DFT results

SnAgSc2 [Fm-3m] by r2SCAN meta-GGA => E_form -0.51 eV per atom
AlGaBAs3 [P3m1], +3% biaxial (0001) strain at constant perpendicular cell length by r2SCAN meta-GGA => strain energy Es 20.73 meV per atom, avg. in-plane stress (+ = tension) 5.243 GPa
Pd2Y2Ge [Immm] by HSE06 hybrid DFT => computed bandgap energy 0.00 eV
SrSi2 [P-3m1] by r2SCAN meta-GGA => E_form -0.42 eV per atom [expt.: SrSi2 (I41/amd): formation enthalpy = -120.9 kJ/mol (298 K, Knudsen effusion mass spectrometry and weight loss)]